Simulation summary

## PdGe2 (Cmce)
CHGNet 0.3.0 (machine-learned potential) results
volume per atom: 17.7 A^3/atom

## NaLiTa2O6 (R3), R3 order with 23% unlike pairs
SevenNet-l3i5+D3(BJ) (machine-learned potential) results
volume per atom: 12.1 A^3/atom

## SnH7N3O3 (P21/c)
r2SCAN+D3(BJ) results
volume per atom: 10.8 A^3/atom

## La4Pd3Rh (P-1), +2% biaxial strain in the (001) plane
HSE results
volume per atom: 25.6 A^3/atom

## Nb3CrN4 (R-3m)
SevenNet-l3i5 (machine-learned potential) results
volume per atom: 10.3 A^3/atom

## D022 TaPd3 (I4/mmm), at 5 GPa
EAM (force field) results
volume per atom: 15.4 A^3/atom
experimental value: TaPd3 (I4/mmm) at ambient pressure: volume 15.01 Å³/atom (diffraction)

## Ag3NbSeTe3 (R3m), Cm order with 50% unlike pairs
r²SCAN results
volume per atom: 32.1 A^3/atom

## Cd3Zn8 (C2/m)
PET-OMat-S (machine-learned potential) results
volume per atom: 17.7 A^3/atom

## TaTiSi (P4/nmm)
DFT-LDA results
volume per atom: 15.9 A^3/atom

## MgCuSTe (P4/mmm)
PET-OMat-S (machine-learned potential) results
volume per atom: 20.2 A^3/atom

## CaFeSi2 (Cmcm), at 2.5 GPa
MACE-MPA-0 (machine-learned potential) results
volume per atom: 16.9 A^3/atom

## H2Hg2O3 (P-3m1)
BEEF-vdW results
volume per atom: 13.3 A^3/atom

## palmierite-type Ba3Nb2O8
GGA-PBEsol results
volume per atom: 17.1 A^3/atom
experimental value: volume 17.29 Å³/atom (diffraction)

## Cd2Si2Sb3P (C2)
PET-MAD-S 1.6 (machine-learned potential) results
volume per atom: 27.7 A^3/atom

## Mg3WNi12 (P4/mmm)
GGA-PBEsol results
volume per atom: 11.6 A^3/atom

## Pb2YNbO6 (C2/m), +2.4% biaxial strain in the (001) plane
GGA-PBEsol results
volume per atom: 14.4 A^3/atom

## Zn5SSe3Te (R3m)
r²SCAN results
volume per atom: 19.2 A^3/atom

## Sc5Ga3 (P63/mcm)
r²SCAN results
volume per atom: 21.1 A^3/atom

## MgHg2S3 (Imm2)
r²SCAN results
volume per atom: 24.8 A^3/atom

## C4H5N3O2 (P1), at 4.5 GPa
HSE06+D3(BJ) results
volume per atom: 7.9 A^3/atom
experimental value: C4H5N3O2 (P1) at ambient pressure: volume 9.69 Å³/atom (105 K, diffraction)

## TlTaF8 (Amm2)
DFT-LDA results
remark: doubtful: it relaxed to a cell whose proportions differ from the given one's by over 8%
volume per atom: 12.4 A^3/atom

## WPtGe (Pnma)
HSE results
remark: doubtful: the cell's symmetry or starting geometry may have kept it from a lower structure
volume per atom: 15.1 A^3/atom

## Pb3Cd2S3Te2 (R3m)
GGA-PBEsol results
volume per atom: 26.1 A^3/atom

## Na3VTe4 (R3m), at 1.5 GPa
r²SCAN results
volume per atom: 28.9 A^3/atom